crystal; space group; case; method; remark; result; experimental value
Ba4CuAgAu2O8; I4/mmm; -; MACE-MPA-0 (machine-learned potential); -; E_f -1.59 eV per atom; -
Ga3Fe; P4_2/mnm, tetragonal; +2.25% shear deformation between [100] and [001]; HSE; -; calculated bandgap 0.92 eV; -
Sr3Al; P4/mmm; -; r²SCAN; doubtful; Voigt-Reuss-Hill Poisson ratio ν_VRH 0.236; -
Li6UO6; R-3m; -; r²SCAN; -; "lattice constant a 8.368 Å; c 7.353 Å; crystal density 4.197 g/cm3; avg. NN distance r_NN 1.950 Å; minimum distance from U to its nearest neighbors 2.093 Å; longest U bond length in the first coordination shell 2.093 Å"; a = 8.338, c = 7.352 Å (diffraction)
Fe3Sr2O5; Immm, orthorhombic; -; GGA-PBEsol; -; E_f -1.77 eV per atom; -
ZnCo4Fe; C2/m, monoclinic; -; MACE-MPA-0 (machine-learned potential); without LO-TO splitting; top zone-centre optical mode 249 1/cm; -
orthorhombic SnTi3; -; under an applied pressure of 12 GPa; r²SCAN; -; "longest Sn bond length in the first coordination shell 2.972 Å; ΔV/V -7.888 %"; -
AlZnPd2Sr; I-4m2, tetragonal; -; HSE; -; average volume per atom 20.3 Å³ per atom; -